DFT results

* beta-Ge3N4 [P6_3/m], under biaxial strain of -3% in the (10-10) plane, other dimensions fixed: DFT-PBEsol (remark: without LO-TO splitting) highest zone-center phonon 963 cm⁻¹; vs experiment: unstrained Ge3N4 (Fd-3m): highest zone-centre phonon 854 cm⁻¹ (polycrystal, Raman)
* blue gold (AuIn2), +1.6% uniaxial strain parallel to [111]: HISS (remark: doubtful) energy relative to the unstrained cell 1.810 meV/atom